Simulation summary

Within HSE06, InGaAsP (Pmm2) is found to have a computed bandgap of 0.88 eV.
A nanosheet of HfPtS4 was studied in WC, where its electron affinity equals 5.20 eV.
Within PBE, Ga3AlO6 (Cm) ((100) biaxial strain, ε = -0.5%) is found to have a m_e* of 0.27 m0.
B2 AlRu (Pm-3m) was studied in revPBE, where its mean atomic volume equals 13.7 Å^3/atom. Experiment gives it a volume of 13.39 Å³/atom (diffraction).
Within PBEsol, Ti3GeS4O (P-6m2) is found to have a computed bandgap of 0.00 eV.
LuAgSn (P-62m) was studied in PET-OMAD-S (machine-learned potential), where its formation energy per atom equals -0.54 eV/atom.
Within PBE, Ca2FeVO6 (P4/mmm) is found to have a formation energy per atom of -2.38 eV/atom.
Pb3Au2O5F2 (I4/mmm) was studied in PBEsol, where its lowest q = 0 optical phonon frequency ν_opt (minus sign if imaginary) equals -129.2 cm^-1.
Within LDA, Sc2InAlO6 (R3) (+2% biaxial strain parallel to (0001), zero out-of-plane strain) is found to have a m_e* of 0.49 m0.
Within rev-vdW-DF2, Ge3Br2I4 (P-3m1) (-1% biaxial strain in the (0001) plane) is found to have an out-of-plane strain ε_⊥ for the (0001) orientation of 0.743 %.
Within PBEsol, PdNiSi2 (Pmn2_1) (-3.6% biaxial strain parallel to (010), zero out-of-plane strain) is found to have an avg. NN distance r_NN of 2.285 Å, a min. Ni–1NN distance of 2.270 Å and a distance from Ni to its farthest first-shell neighbor of 2.810 Å.
Within PBE, NaAgSe (P4/nmm) is found to have a formation energy per atom of -0.67 eV/atom.
scandium oxide (Sc2O3) (Pna2_1) was studied in PBEsol, where its harmonic average of the effective mass of holes over crystal directions equals 2.454 m0.
InBN2 (Pmn2_1) was studied in PBEsol, where its mean atomic volume equals 9.8 Å^3/atom.
Within LDA, CoNiSi4 (R-3m) (+2% [11-20] uniaxial strain) is found to have an electronic density of states near the Fermi level (within about 0.4 eV) of 0.219 states/eV per atom.
GaAlAs2 (Cm) (P3m1 order) was studied in r2SCAN+D3(BJ), where its computed bandgap equals 1.01 eV.
LaNdH6 (R-3m) ((0001) biaxial strain, ε = -0.75%) was studied in PET-OMat-S (machine-learned potential), where its strain energy per atom equals 0.730 meV per atom and its average in-plane normal stress (+ tensile, − compressive) equals -1.533 GPa.
SnSi5C6 (P3m1) ((0001) biaxial strain, ε = -0.8%) was studied in GFN1-xTB (tight binding), where its harmonic average of the effective mass of holes over crystal directions equals 1.182 m0, its strain energy per atom equals 2.341 meV per atom and its average in-plane normal stress (+ tensile, − compressive) equals -4.088 GPa.
CsCl-type PdAl was studied in r2SCAN, where its lattice constant a equals 3.052 Å, its crystal density equals 7.793 g/cc and its avg. NN distance r_NN equals 2.643 Å. Measurements on it find a = 3.05 Å (CsCl type) and a density of 7.812 g/cm³ (cubic, phase stable above 1128 K, X-ray).
MgPb2TeO6 (Fm-3m) ((001) biaxial strain, ε = +0.75%) was studied in r2SCAN, where its mean atomic volume equals 12.8 Å^3/atom. When unstrained MgPb2TeO6 (Fm-3m) is measured, the volume is 12.79 Å³/atom (diffraction).
NbSF2 (P4/mmm) ((001) biaxial strain, ε = -4.5%) was studied in PBEsol, where its lowest q = 0 optical phonon frequency ν_opt (minus sign if imaginary) equals 157.7 cm^-1.
Within PBEsol, HfWCSi (R3m) (-1% [1-100] uniaxial strain) is found to have an electronic density of states near the Fermi level (within about 0.2 eV) of 0.434 states/eV per atom, an average Fermi velocity of 3.942 10⁵ m/s, a strain energy per atom of 0.911 meV per atom and an axial stress under uniaxial loading (tensile positive) of -1.874 GPa.
Within PBEsol, PbSbO3 (Fm-3m) is found to have a formation energy per atom of -1.24 eV/atom.
Within r2SCAN, cadmium sulfate (CdSO4) (Cmcm) (at the lattice parameters of CaSO4) is found to have an avg. NN distance r_NN of 1.624 Å and an average of the 8 shortest interatomic distances from the Cd site of 2.457 Å.
NiAs-type cobalt(II) sulfide was studied in revTPSS, where its electronic density of states near the Fermi level (within about 0.2 eV) equals 0.739 states/eV per atom and its average Fermi velocity equals 2.845 10⁵ m/s.
Within PBE+D3(BJ), Al4Se3S (P3m1) is found to have a m_e* of 0.77 m0.
lithium oxychloride (Li3OCl) (Pm-3m) was studied in LDA (remark: without LO-TO splitting), where its top zone-centre optical mode equals 604 cm^-1.
Within GFN1-xTB (tight binding), Ge4C (I-4m2) is found to have an incompressibility of 91 GPa.
Within PBEsol, FePtPd2 (Fm-3m) is found to have a mean atomic volume of 14.3 Å^3/atom.
Within r2SCAN, Mg2ZnO3 (P-3m1) (+0.8% uniaxial strain along [1-100]) is found to have a lattice constant a of 3.005 Å, a lattice parameter c of 7.292 Å, a crystal density of 4.741 g/cc, an avg. NN distance r_NN of 2.100 Å, a min. Zn–1NN distance of 2.133 Å and a distance from Zn to its farthest first-shell neighbor of 2.153 Å.
Within rSCAN, manganese telluride (MnTe) (P6_3/mmc) (+3.38% shear deformation between [0001] and [11-20]) (remark: doubtful) is found to have an electronic density of states near the Fermi level (within about 0.2 eV) of 0.029 states/eV per atom.
Within HSE06@PBE, Na3SbO3 (I-43m) is found to have a computed bandgap of 4.07 eV.